Computed values

GW (G₀W₀@r2SCAN) run on PdGe2Se4 (P2/m), start: r²SCAN finished: calculated Eg = 1.41 eV
HSE run on Zn2(SO4)S (I-42d) finished: calculated Eg = 5.11 eV
rev-vdW-DF2 run on yttrium sesquibromide (C2/m) finished: calculated Eg = 0.61 eV
HSE run on RbBrCl (I4/mmm) finished: calculated Eg = 3.32 eV
HSE run on lithium hexafluorohafnate (P-31m) finished: calculated Eg = 9.90 eV
r2SCAN+rVV10 run on TlBaLaBr6 (P-6) finished: calculated Eg = 3.37 eV
r2SCAN+rVV10 run on AgAl4 (P63/mmc) finished: calculated Eg = 0.00 eV
DD-RSH-CAM with spin-orbit coupling run on LiSrAs (Pnma) finished: calculated Eg = 1.64 eV
r2SCAN+rVV10 run on RbAgCrO4 (P3m1) finished: calculated Eg = 2.16 eV
HSE run on beta-platinum dioxide finished: calculated Eg = 2.05 eV [measured: PtO2 (P-3m1): band gap 1.8 eV (nanostructure, quoted from Jin et al.)]
r²SCAN run on PdTl (P63/mmc) finished: calculated Eg = 0.00 eV
HSE run on ordered K0.2Na0.8Cl (R-3m) finished: calculated Eg = 6.54 eV
GGA-PBE run on ScMnPd6 (Fm-3m) finished: calculated Eg = 0.00 eV
HSE run on cubic barium chloride (Fm-3m) finished: calculated Eg = 6.92 eV
HSE run on NaCu2NbS4 (P-42m) finished: calculated Eg = 2.69 eV
HSE run on Y6PdBr10 (P-1) finished: calculated Eg = 0.72 eV
HSE run on zinc gallium selenide (P-42m) finished: calculated Eg = 2.24 eV [measured: ZnGa2Se4 (phase not stated): band gap 2.2 eV (298 K, approximate; structure uncertain)]
HSE run on Cd5Ti7SnO20 (P1) finished: calculated Eg = 1.75 eV
r²SCAN run on LuRuSi (Pnma) finished: calculated Eg = 0.00 eV
r2SCAN+rVV10 run on TlIO3 (R3m) finished: calculated Eg = 2.97 eV
HSE run on LiBaCl3 (P4/mbm) finished: calculated Eg = 5.73 eV
HSE run on tin tungstate (Pc) finished: calculated Eg = 3.34 eV [measured: SnWO4 (β, cubic, P213): band gap 2.6 eV]
HSE run on RbZrSF3 (Pmma) finished: calculated Eg = 2.98 eV
HSE run on HgW2S4 (P-6m2) finished: calculated Eg = 1.69 eV
HSE run on HgTaO3 (Amm2) finished: calculated Eg = 0.00 eV
r²SCAN run on LiNiH2 (R-3m) finished: calculated Eg = 0.00 eV
r2SCAN+rVV10 run on Zn(BrO3)2 (P3) finished: calculated Eg = 4.13 eV
HSE run on GeAs2Te4 (R-3m) finished: calculated Eg = 0.46 eV
HSE run on InHfBr3F2 (Cm) finished: calculated Eg = 3.40 eV
HSE run on CuZnAsSe4 (I-4) finished: calculated Eg = 1.20 eV
an optimally tuned hybrid with spin-orbit coupling run on NaSnN (P63mc) finished: calculated Eg = 1.75 eV
HSE run on RbLuHfO4 (P2/m) finished: calculated Eg = 5.69 eV